Computed values

| Compound | Space group | System | Method | Remark | Calculated band gap [eV] | experiment |
|---|---|---|---|---|---|---|
| (001) Tl2BeGeTe4 surface | #121 | 6.5 Å film | HSE06 | - | 0.75 | - |
| (100) TlHgCl surface | #129 | 4.4 Å film | TASK | - | 4.40 | - |
| (10-10) Zn3Ni2IrLa3 surface | #189 | 12.3 Å film | vdW-DF-cx | - | 0.00 | - |
| (100) BiNiO4 surface | #109 | 10.0 Å film | HSE06 | - | 0.90 | - |
| (100) InMgCa surface | #129 | 8.9 Å film | HISS | - | 0.00 | - |
| Al8Cu2Ni2WRu3 | #69 | - | r2SCAN | - | 0.00 | - |
| PbCd2GeP4 | #82 | - | HSE06 | - | 0.89 | - |
| (11-20) InAg4Au surface | #156 | 5.9 Å film | HSE06 | - | 0.00 | - |
| (100) AuAgCs2Cl6 surface | #139 | 7.2 Å film | HSE06 | - | 2.47 | - |
| (11-20) AuMgBa2 surface | #160 | 14.2 Å film | HISS | - | 0.00 | - |
| ScPtGaAl | - | (110) film, about 12 Å thick (on the ordered crystal's own axes), with Lu for the outermost Sc | HSE12s | - | 0.00 | - |
| (010) Pd2WNbSi2 surface | #11 | 5.5 Å film | HSE06 | - | 0.00 | - |
| KAuCl2 | P63/mmc | (11-20) surface, 7.4 Å film | MS1 | - | 3.92 | - |
| WTa2 | - | (001) slab, about 10 Å thick | HSEsol | - | 0.00 | - |
| ordered AgAl0.25Ga0.75Se2 | #1 | - | PBEsol | - | 0.56 | - |
| WMo3 | Fm-3m | - | HSE06 | - | 0.00 | - |
| Pd5ScGe2 | #71 | - | PBEsol | - | 0.00 | - |
| (001) BiIn4 surface | #12 | 16.5 Å film | HSE12s | - | 0.00 | - |
| (11-20) TlCsO2 surface | #166 | 7.1 Å film | revTPSS | - | 1.86 | - |
| CrMnAl2 | P4mm | - | HSEsol | - | 0.00 | - |
| (11-20) ZnYAsO surface | #166 | 5.9 Å film | HSE06 | - | 1.77 | bulk ZnYAsO (P4/nmm): band gap = 1.9 eV (optical) |
| GaSc3 | - | (10-10) slab, about 11 Å thick, with Mg for the outermost Sc | HSE06 | - | 0.00 | - |
| RuAgCsBr3Cl3 | #1 | - | HSE06 | doubtful: the cells may be in different spin or electronic states, so their differences needn't come from the stated change | 0.96 | - |
| ScAl5N6 | P31m | (10-10) surface, 4.8 Å film | GW (G₀W₀@r2SCAN) | - | 4.41 | - |